Calculated properties

crystal & symmetry & case & method & result & lab value \\
\hline
In4CdCaSe4S4 & F-43m & - & r2SCAN meta-GGA & electronic permittivity by r2SCAN 6.51 & - \\
Sr10La2Cu3O6N6 & Immm & - & r2SCAN meta-GGA & density 5.29 g/cm³; energy above competing phases 18 meV/atom; cohesive energy 4.85 eV/atom; states at Fermi level 0.24 per eV per atom & - \\
CdMg3TeSe3(22-3) surface & Cm & against: water & HSE06, as a correction to r2SCAN+rVV10 & ionisation energy by HSE06 6.52 eV; electron affinity by HSE06 3.70 eV & - \\
Cd4Se3S5 & R3 & - & r2SCAN meta-GGA & density 5.19 g/cm³; energy above competing phases 74 meV/atom; cohesive energy 2.68 eV/atom & - \\
HgPo & F-43m & - & r2SCAN+rVV10 & net magnetic moment 0.00 μB/atom & - \\
platinum tin sulfide Pt31SnS32 & Imm2 & - & r2SCANh & formation energy -0.60 eV/atom & - \\
potassium scandium indium selenide KSc3In2Se6 & Cmcm & - & r2SCAN+rVV10 & computed band gap 0.73 eV & - \\
lithium chromium fluoride LiCrF6 & R-3 & - & r2SCAN+U & bulk modulus 19 GPa & - \\
TmLu3Al8 intermetallic & R3m & - & r2SCAN meta-GGA & volume 19.1 Å³/atom & - \\
Hf2Ni intermetallic & I4/mcm & - & r2SCAN meta-GGA & volume 17.7 Å³/atom & volume 17.95 Å³/atom (diffraction) \\
Ac2AsSe & Fd-3m & - & r2SCAN meta-GGA & density 7.76 g/cm³; energy above competing phases -16 meV/atom; cohesive energy 5.14 eV/atom; states at Fermi level 0.34 per eV per atom & - \\
KAlO4Te(010) surface & Cmc21 & - & r2SCAN meta-GGA & ionization energy 5.16 eV & - \\
VSb2I2 & P-3m1 & - & r2SCAN+rVV10 & density 5.36 g/cm³; energy above competing phases 35 meV/atom; cohesive energy 3.16 eV/atom & - \\
cadmium zinc sulfide Cd4ZnS5 & R3m & Na-for-Cd substitution (Na(Cd)) & the study of a defect (r2SCAN+rVV10, against HSE06's band edges, with one trapped carrier's self-interaction removed) & dopant's formation energy in mid-gap 0.68 eV & - \\
La3SbTe3 & R3c & - & DFT (PBEsol) & density 7.07 g/cm³; energy above competing phases -35 meV/atom & - \\
N8O16IF48P7 & Pm & spin-restricted & HSE06+D3 & computed band gap 3.51 eV & - \\